Computed values

With hybrid DFT (HSE06), we obtain for ordered AlAs0.4Sb0.6 (space group No. 160) (remark: doubtful: it includes the strain energy of another functional's geometry) an E_f of -0.38 eV atom⁻¹.

With SevenNet-l3i5 (machine-learned potential), we obtain for Ag2O4SiZn (space group No. 82) a bulk modulus of 100 GPa.

Calculations on ordered Ta0.25Nb0.75Mo (space group No. 47) with HISS yield a D(E) averaged from about 0.2 eV below to about 0.2 eV above EF of 0.546 states/eV per atom.

Calculations on ordered Sr0.5Ca1.5Rh3Mg (space group No. 160) with DFT (r2SCAN) (remark: doubtful: the average over energy may be far from the value at the Fermi level itself, and can even change the other way) yield a D(E) averaged from about 0.4 eV below to about 0.4 eV above EF of 0.824 states/eV per atom.

With hybrid DFT (HSE06), we obtain for CoLaY (space group No. 71) a mean atomic volume of 26.2 Å3/atom.

Calculations on BiCa2P2Pb2SbSr2 (space group No. 8) with CAM-B3LYP+SOC (remark: doubtful: it relaxed to a cell whose proportions differ from the given one's by over 8%) yield a calculated electronic band gap of 2.00 eV.

With hybrid DFT (HSE06), we obtain for Br6KSn2Tl (space group No. 146) an E_f of -1.11 eV atom⁻¹.

Calculations on Ag2CaS2 (space group No. 164) with DFT-PBEsol yield a Debye temperature from elastic constants of 292.4 K.

Calculations on AlAs2B3P2 (space group No. 156) (+2% (0001) biaxial strain, out-of-plane dimension fixed) with DFT-PBEsol yield a D(E) averaged from about 0.2 eV below to about 0.2 eV above EF of 0.150 states/eV per atom, an E(ε) − E(0) of 8.364 meV/atom and a mean in-plane stress (negative in compression) of 4.934 GPa.

Calculations on Cu3Ru (space group No. 139) with optPBE-vdW yield a D(E) averaged from about 0.2 eV below to about 0.2 eV above EF of 1.258 states/eV per atom and a ⟨vF⟩ of 1.540 10⁵ m/s.

With PET-OMat-S (machine-learned potential), we obtain for Fe2MnPd (space group No. 65) (remark: not the ground state; without LO-TO splitting) a highest Γ-point phonon frequency of 268 1/cm.

Calculations on PdSi2Ti2 (space group No. 71) with hybrid DFT (HSE06) yield a D(E) averaged from about 0.2 eV below to about 0.2 eV above EF of 0.538 states/eV per atom, a shear modulus (VRH average) of 92.74 GPa, a polycrystalline Young's modulus (Hill) of 235.4 GPa, a Poisson's ratio from the Hill-averaged bulk and shear moduli of 0.269, a polycrystalline P-wave velocity of 7.117 km s⁻¹ and an isotropic aggregate VS of 3.999 km s⁻¹.

With DFT (r2SCAN), we obtain for ordered Mg0.25Hg0.75Te (space group No. 215) an E_f of -0.40 eV atom⁻¹.

With DFT (LDA), we obtain for AuKTe (space group No. 216) (remark: without LO-TO splitting) a highest Γ-point phonon frequency of 179 1/cm.

Calculations on Ni3W (space group No. 139) with EAM (force field) yield an elastic constant C11 of 211.0 GPa, an elastic constant C12 of 292.8 GPa, an elastic constant C13 of 171.0 GPa, an elastic constant C33 of 216.5 GPa and an elastic constant C44 of 101.8 GPa.

Calculations on Sb3SeTe2Y6 (space group No. 12) with LAK (remark: doubtful: it includes the strain energy of another functional's geometry) yield an E_f of -1.37 eV atom⁻¹.

Calculations on Al2B2GaP5 (space group No. 8) with DFT (LDA) yield a mean atomic volume of 16.1 Å3/atom.

With hybrid DFT (HSE06), we obtain for Nb5Fe (space group P4/mmm) (+1.6% biaxial strain in the (001) plane, other dimensions held) a D(E) averaged from about 0.2 eV below to about 0.2 eV above EF of 0.865 states/eV per atom, a spin polarisation near the Fermi level of 2.75 %, a largest atomic spin magnetic moment of 2.951 μ_B, an E(ε) − E(0) of 9.459 meV/atom and a mean in-plane stress (negative in compression) of 5.309 GPa.

Calculations on CdZn2S2Te (space group P3m1) with DFT (r2SCAN) (remark: without LO-TO splitting) yield a highest Γ-point phonon frequency of 319 1/cm.

With DFT (LDA), we obtain for CoNiRu4 (space group No. 123) a D(E) averaged from about 0.2 eV below to about 0.2 eV above EF of 1.190 states/eV per atom.

With DFT-PBEsol, we obtain for KLu2NbO6 (space group No. 12) a mean atomic volume of 13.2 Å3/atom.

Calculations on Cu2Te3Zr (space group No. 12) (at 4 GPa) with r2SCAN-L yield a D(E) averaged from about 0.4 eV below to about 0.4 eV above EF of 0.119 states/eV per atom.

Calculations on Ba2MnO6Te (space group No. 225) (+1.5% (001) biaxial strain, out-of-plane dimension fixed) with hybrid DFT (HSE06) (remark: not the ground state) yield a calculated electronic band gap of 2.25 eV.

Calculations on As2BaPd (space group No. 63) with DFT-PBEsol yield a mass density of 7.186 g/cc, an average distance from each atom to its closest neighbor of 2.734 angstrom, a length of lattice vector a of 4.659 angstrom, a length of lattice vector b of 17.17 angstrom, a cell parameter along the c axis of 4.547 angstrom and a mean first-shell distance at the As site of 2.572 angstrom. In the lab, it shows a = 4.678, b = 17.33, c = 4.574 Å (X-ray diffraction, on the paper's own axes).